DFT results

ZnCd$_5$Te$_6$ [P31m], -2% biaxial strain in the (0001) plane / PBEsol / average volume per atom 32.3 Å³ per atom
HfTiS$_4$ [P$\bar{3}$m1], +2% biaxial strain in the (0001) plane / PBE+D3(BJ) (remark: without LO-TO splitting) / ω$_{max}$(Γ) 339 1/cm
Mg$_3$Si$_2$GeAs$_6$ [P31m] / r²SCAN / D$_{calc}$ 3.698 g/cc / average nearest-neighbor distance ⟨d$_{NN}$⟩ 2.389 Å / cell length a 7.034 Å / unit-cell parameter c 6.824 Å / mean distance between the As site and its first-shell neighbors 2.522 Å
La$_3$Sn$_4$ [Cmcm], -2.25% uniaxial strain along [010] / PBE+D3(BJ) / average DOS within approximately ±0.4 eV of the Fermi level 0.506 states/eV per atom
Sb$_2$Te$_3$ [R$\bar{3}$m] / r²SCAN+rVV10 / calculated E$_g$ (direct) 0.280 eV
cubic LaFeO$_3$, at 5 GPa / PBEsol+U / average DOS within approximately ±0.2 eV of the Fermi level 0.090 states/eV per atom / spin polarisation of the electronic states near the Fermi level -1.84 %
Nb$_3$V$_2$CN$_4$ [Amm2], +3% biaxial strain in the (010) plane / PBEsol / average DOS within approximately ±0.2 eV of the Fermi level 0.406 states/eV per atom / strain energy 37.54 meV per atom / mean in-plane stress (negative in compression) 19.96 GPa
NiCoC2O6 [R-3, No. 148] / PET-OMat-S (machine-learned potential) / bulk modulus B$_0$ 122 GPa
ZrGeSi4N8 [Pm], +3% uniaxial strain along [001] / LDA / calculated band gap E$_g$ 2.15 eV
WMoS$_4$, nanosheet, +4% biaxial strain in its plane / HSE06 / conduction band minimum below the vacuum level 4.52 eV
La$_3$Si$_2$ [P4/mbm], -2.4% biaxial strain in the (001) plane, other dimensions held / r²SCAN / average nearest-neighbor distance ⟨d$_{NN}$⟩ 2.862 Å / shortest bond length from Si to its first coordination sphere 2.386 Å / largest Si–ligand distance in the first coordination shell 2.386 Å
WMoSe2Te2 [P3m1], -2.4% uniaxial strain along [1-100] / MACE-MPA-0+D3(BJ) (machine-learned potential) / strain energy 5.307 meV per atom / axial stress under uniaxial loading (tensile positive) -3.157 GPa
SnBr$_2$ [P$\bar{3}$m1] / LAK / calculated band gap E$_g$ 2.33 eV [expt.: SnBr2 (Pnma): band gap 3.4 eV]
tetragonal rutile SnO$_2$, +3% uniaxial strain along [001] / GW (G0W0 from PBE) / calculated E$_g$ (direct) 2.141 eV [expt.: unstrained SnO2 (P42/mnm): band gap 3.6 eV (300 K, optical)]
alpha-quartz SiO$_2$ [P3$_2$21], at 4.5 GPa / GLLB-SC / electron effective mass m* 0.51 m₀ [expt.: SiO2 (amorphous): electron mass 0.5 m_e (film, tunnelling effective mass, thermally grown thin oxide, Fowler-Nordheim tunnelling)]
RbMg4ScAs4 [P2/m] / PBEsol / formation energy per atom -0.67 eV atom⁻¹